Calculated properties

formula & symmetry & theory & calculated VBM–CBM gap [eV] & observed \\
\hline
Sr$_{4}$Fe$_{6}$O$_{13}$ & Iba2 & HSE06 & 2.5 & - \\
AlVO$_{3}$ & P$\bar{1}$ & r²SCAN+U & 1.4 & - \\
ScRhSe & F-43m & HSE06 & 0.0 & - \\
Ca3Sn2O7 & Cmcm & G0W0 with spin-orbit coupling & 4.9 & - \\
MnTh2N3 & Immm & r2SCAN & 0.0 & - \\
Ca$_{5}$(BO$_{3}$)$_{3}$Br & C222$_{1}$ & PBE0 & 6.6 & - \\
CuHg$_{2}$BS$_{4}$ & I$\bar{4}$ & HSE06 & 1.2 & - \\
Cd2GeSiP4 & I-4 & r2SCAN & 1.6 & - \\
Na$_{3}$Sc$_{2}$IrO$_{6}$ & C2/m & r2SCAN & 2.8 & - \\
PdZrF$_{6}$ & Fm$\bar{3}$m & HSE06 & 4.5 & - \\
BaAu$_{2}$SiSe$_{4}$ & I222 & HSE06 & 1.6 & - \\
CaLaCrMoO$_{6}$ & Pc & r²SCAN+U & 1.3 & - \\
EuIr2Al2 & P4/nmm & r2SCAN & 0.0 & - \\
chalcopyrite ZnSiAs$_{2}$ & - & DD-r²SCANH with spin-orbit coupling & 1.8 & band gap 1.74 eV \\
Rb$_{2}$Ba$_{2}$O$_{3}$ & C2/m & HSE06 & 2.0 & - \\
CsC2NS2O4F6 & C2/c & HSE06+D3 & 8.0 & - \\
Cs$_{2}$SO$_{4}$ & Pnma & GW (G0W0@r²SCAN) & 8.6 & - \\
Sr$_{4}$As$_{2}$O & I4/mmm & HSE06 & 1.8 & - \\
Cs$_{3}$InO$_{3}$ & P2$_{1}$/c & GW (G0W0@r²SCAN) & 4.2 & - \\
HP-Bi$_{2}$O$_{3}$ & - & HSE06 & 2.6 & Bi2O3 (β): band gap 2.75 eV (powder, particles about 150 nm) \\
Ca$_{3}$Hf$_{2}$O$_{7}$ & Ccce & HSE06 & 5.5 & - \\
Zr3WN6 & Cmc21 & HSE06 & 2.6 & - \\
Ag$_{2}$HfTeO$_{6}$ & R3 & HSE06 & 2.4 & - \\
aluminate sodalite Ca$_{4}$Al$_{6}$O$_{12}$Te & - & HSE06 & 4.2 & - \\
GeSiO$_{4}$ & I$\bar{4}$ & HSE06 & 6.8 & - \\
SrPdSb & P-6m2 & r2SCAN & 0.0 & - \\
T2-MgAl$_{2}$C$_{2}$ & - & HSE06 & 2.5 & - \\
Ti$_{4}$VGe$_{3}$ & P$\bar{3}$1m & r2SCAN & 0.0 & - \\
SrLu$_{2}$O$_{4}$ & Pnma & HSE06 & 5.3 & - \\
NaV$_{2}$O$_{5}$ & Pmmn & r2SCAN & 0.9 & optical gap 0.9 eV (single crystal, 300 K, ellipsometry) \\
GaSiAs & Imm2 & HSE06 & 1.5 & - \\
galena (PbS) & Fm$\bar{3}$m & HSE06 & 0.9 & band gap 0.41 eV (direct) \\